Calculated properties

LaAuZn2Si in Imm2
functional: r2SCAN
formation energy: -0.6 eV per atom

Hf2VCr2N5 in R3m, #160
functional: mBEEF
net magnetic moment: 0.6 μB per atom

CsBrF2 in R-3m, on the lattice of CsClF2
functional: SCAN
mean electron effective mass: 1.35 electron masses

NaRhF6 in R-3
functional: PBEsol
volume: 15 Å³ per atom

CuGaSe2 in Ibam, #72
functional: rev-vdW-DF2
volume: 22 Å³ per atom
experiment: CuGaSe2 (I-42d): volume = 21.76 Å³/atom (293 K, diffraction)

PbTe in Pm-3m, at 1.5 GPa
functional: PBEsol
volume: 29 Å³ per atom
experiment: PbTe (Fm-3m) at ambient pressure: volume = 33.36 Å³/atom (120 K, diffraction)

Ca2N2S in C2/c, #15
functional: r2SCAN
density of states within about 0.4 eV of the Fermi level: 0.508 states/eV per atom

RuIn3 in P42/mnm, #136, +0.75% (110) biaxial strain
functional: r2SCAN
energy relative to the unstrained cell: 1.318 meV/atom
mean in-plane stress, positive in tension: 1.276 GPa

NaCl3 in R-3m, #166
functional: r2SCAN
volume: 28 Å³ per atom

RuTi3Al4 in P4/mmm, #123
functional: r2SCAN
formation energy: -0.5 eV per atom

C4H6N2Se4 in P-1, #2, P = 1 GPa
functional: HSE06+D3
density: 3.205 g/cm³
mean distance to the nearest neighbour: 1.315 Å
mean distance from the Se site to its first shell of neighbours: 1.894 Å

Na2VS2F in C2/m, #12
functional: HSE06
remark: doubtful
theoretical band gap: 1.7 eV

Y2Si2O7 in Fd-3m, -1% uniaxial strain along [110]
functional: HSE06
theoretical band gap: 6.7 eV

TaCo4Si5 in P4/mmm, #123, at the lattice parameters of TaCo4Al5
functional: r2SCAN
bulk modulus: 150 GPa

Sr2ZnPBi in Cmc21, #36
functional: r2SCAN
volume: 29 Å³ per atom

MgHg5S2Te4 in P3m1, #156, +1.2% (0001) biaxial strain
functional: HSE06
theoretical band gap: 0.0 eV

In4AlSb4As in I-4m2
functional: r2SCAN
remark: doubtful: the gap is so narrow that the bands may be inverted
hole mass (harmonic mean over directions): 0.054 m_e

CrPt3As2 in Ibam, #72
functional: r2SCAN+rVV10
remark: not the ground state
theoretical band gap: 0.0 eV

IrPt3 in P4/nmm, #129
functional: PBEsol
lattice constant a: 2.745 Å
lattice constant c: 15.70 Å
density: 21.83 g/cm³
mean distance to the nearest neighbour: 2.723 Å

VNi6Si in P4/mmm, #123
functional: MACE-MPA-0 (machine-learned potential)
lowest optical phonon at the zone centre (negative if imaginary): 133.5 cm⁻¹

TiTe3 in P4/mmm, on the lattice of SnTe3
functional: revTPSS
remark: doubtful
net magnetic moment: 0.5 μB per atom

GeSnS2Te2 in P-3m1, #164
functional: RPA@r2SCAN
formation energy: -0.1 eV per atom

TiSnS2Se2 in C2/m
functional: rVV10
lowest optical phonon at the zone centre (negative if imaginary): -41.25 cm⁻¹

Ni4B in R-3m, #166
functional: r2SCAN
volume: 10 Å³ per atom

Sr2PbO4 in Cmce, #64
functional: TM
remark: doubtful
hole mass (harmonic mean over directions): 0.767 m_e

rutile VO2 in P42/mnm, #136, uniaxial strain ∥ [110]: -1.5%
functional: revTPSS
net magnetic moment: 0.3 μB per atom

PtMo2Se2Te4 in P-6m2, #187, +2% (0001) biaxial strain
functional: MS-PBEl
density of states within about 0.2 eV of the Fermi level: 0.353 states/eV per atom

Ag5SbS4 in C2/m, #12, uniaxial strain ∥ [100]: -2%
functional: MACE-MPA-0 (machine-learned potential)
volume: 21 Å³ per atom
experiment: unstrained Ag5SbS4 (Cmc21): volume = 21.06 Å³/atom (diffraction)

BeCu2I4 in I-42m, #121
functional: PBEsol
theoretical band gap: 2.2 eV

GdPd2Si2 in I4/mmm, #139, uniaxial strain ∥ [001]: -1.5%
functional: CHGNet 0.3.0 (machine-learned potential)
energy relative to the unstrained cell: 0.543 meV/atom
uniaxial stress, positive in tension: -0.622 GPa

AgMnZnAsTe4 in I-4, #82, at the lattice parameters of AgLiMnAsTe4
functional: PBEsol+DMFT
largest lasting moment of a d shell in the paramagnet: 4.788 μB
largest instantaneous moment of a d shell: 4.811 μB

SrAg2SnS4 in I222, -0.8% uniaxial strain along [010]
functional: HSE06
longest distance from Sr to its first shell of neighbours: 3.329 Å